First-principles data

Zr2WTiTe8 in C2/m
functional: DFT (LDA)
density of states within about 0.4 eV of the Fermi level: 0.579 states/eV per atom

PbHgSe2 in I-42d, in the CdHgSe2 lattice
functional: evGW0@r2SCAN
calculated band gap: 1.4 eV

niobium(III) nitride (NbN) in Cmcm
functional: MS0
volume: 11 Å³/atom
measured: NbN (Fm-3m): volume 10.47 Å³/atom (diffraction)

Fe7Ni in Cmmm, (001) in-plane biaxial strain of +3.6%, no out-of-plane cell relaxation
functional: vdW-DF-C09
density of states within about 0.2 eV of the Fermi level: 1.022 states/eV per atom
spin polarisation near the Fermi level: 7.59 %
largest spin moment on one atom: 2.513 μB

InGaSSe in Pmn21, (001) in-plane biaxial strain of +1%
functional: DFT (LDA)
remark: doubtful: it relaxed to a cell whose proportions differ from the given one's by over 8%
hole mass (harmonic mean over directions): 0.436 m_e
energy relative to the unstrained cell: 0.987 meV/atom
mean in-plane stress, positive in tension: 0.704 GPa

TaNbC2 in P-6m2, external pressure of 20 GPa
functional: DFT-r2SCAN
change in volume: -5.420 %

CuAgAl2Te4 in P1
functional: DFT-r2SCAN
density: 5.236 g/cm³
mean distance to the nearest neighbour: 2.592 Å
lattice constant a: 7.530 Å
lattice constant b: 7.537 Å
lattice constant c: 8.726 Å

HfVO4 in I41md, +1.5% [100] uniaxial strain
functional: DFT-PBEsol
net moment: 0.2 μB/atom

Ag3TiF7 in R3m
functional: BEEF-vdW
median energy of the optical transitions: 7.034 eV

Hf2PtGe in P21/m
functional: AM05
density of states within about 0.2 eV of the Fermi level: 0.631 states/eV per atom

PbCdSn2Te4 in Imma
functional: DFT-r2SCAN
calculated band gap: 0.0 eV

Fr2PtF6 in Fm-3m, on the lattice of Fr2NiF6
functional: DFT-r2SCAN
median energy of the optical transitions: 12.37 eV

Mn2CoGe in P4/mmm
functional: rVV10
bulk modulus: 180 GPa

MgLaPd in P-62m
functional: DFT-PBEsol
volume: 23 Å³/atom

ZrTa2Ti3Ge2Si in Amm2
functional: r2SCAN-L
calculated band gap: 0.0 eV

CrV2MoO6 in R3
functional: DFT-HSE06
remark: doubtful
net moment: 0.0 μB/atom

VSi in P213
functional: DFT-r2SCAN
volume: 13 Å³/atom

VFePdNi in P2/m
functional: PBEsol+DMFT
largest lasting moment of a d shell in the paramagnet: 1.898 μB
largest instantaneous moment of a d shell: 2.416 μB

Li10Zn4O9 in P42/nmc, (001) in-plane biaxial strain of +1.5%
functional: DFT-PBEsol
volume: 10 Å³/atom

HfMnAu6 in C2/m, +3.6% [010] uniaxial strain
functional: PBEsol+DMFT
calculated band gap: 0.0 eV

VCo6Ge in P4/mmm, (001) in-plane biaxial strain of -1.5%
functional: PET-OMat-S (machine-learned potential)
volume: 11 Å³/atom

Cu2BiAlSe4 in I-42m
functional: SevenNet-0 (machine-learned potential)
lowest optical phonon at the zone centre (negative if imaginary): 31.31 cm⁻¹

Zr3TiC2In2 in P3m1
functional: SOGGA11
volume: 18 Å³/atom

Ba4Sr3MgGe4 in Pm
functional: MACE-MPA-0+D3(BJ) (machine-learned potential)
volume: 33 Å³/atom